First-principles data

Cu3Ag2 (P4/nmm) by r²SCAN => bulk modulus B 128 GPa
Al₃Os (P6₃/mmc) by r²SCAN => bulk modulus B 165 GPa
TlWSbO6 (Ima2) by r²SCAN => bulk modulus B 106 GPa
Sc₃CaAsSe₃ (Pm3̄m) by r²SCAN => bulk modulus B 79 GPa
InGeS (R3̄m) by r²SCAN+rVV10 => bulk modulus B 39 GPa
Hf₂La₂O₅S₂ (I4/mmm) by r²SCAN => bulk modulus B 131 GPa
CaHg3 (P63/mmc) by r²SCAN+rVV10 => bulk modulus B 50 GPa
Y3GaN2 (P63/mmc) by r²SCAN => bulk modulus B 113 GPa
rock-salt CdS (Fm-3m) by r²SCAN => bulk modulus B 82 GPa; vs observed: CdS (P63mc): bulk modulus = 59 GPa
TaCu₂KSe₄ (Ama2) by r²SCAN => bulk modulus B 23 GPa
wurtzite-stannite copper zinc tin sulfide by r²SCAN => bulk modulus B 76 GPa; vs observed: Cu2ZnSnS4 (ordered kesterite, I-4): bulk modulus = 74 GPa (300 K, high-pressure powder XRD)
ordered Hf₀.₅Zr₀.₅CuGa (P6̄m2) by r²SCAN => bulk modulus B 136 GPa
InNaSi₂O₆ clinopyroxene by r²SCAN => bulk modulus B 110 GPa; vs observed: bulk modulus = 109 GPa (single crystal, single-crystal X-ray diffraction in a diamond anvil cell to 7.83 GPa)
NiBF₅ (C2/c) by r²SCAN+U => bulk modulus B 38 GPa
Ni₃MgSi₂ (P6/mmm) by r²SCAN => bulk modulus B 159 GPa
AgBSeS (Cc) by r²SCAN => bulk modulus B 82 GPa
Ga₂Pr₂Ge (Immm) by r²SCAN => bulk modulus B 66 GPa
Sc2InTe (P63/mmc) by r²SCAN => bulk modulus B 62 GPa
Pd₅B₂ (C2/c) by r²SCAN => bulk modulus B 198 GPa
PdBaGe₂ (Pmmn) by r²SCAN => bulk modulus B 58 GPa
Pt₈ScP₂ (C2/m) by r²SCAN => bulk modulus B 184 GPa
ScPt2Si (Cmcm) by r²SCAN => bulk modulus B 189 GPa
potassium monouranate (I4/mmm) by r²SCAN => bulk modulus B 67 GPa
Ti₄Fe₂MgCaO₁₂ (Immm) by r²SCAN+U => bulk modulus B 214 GPa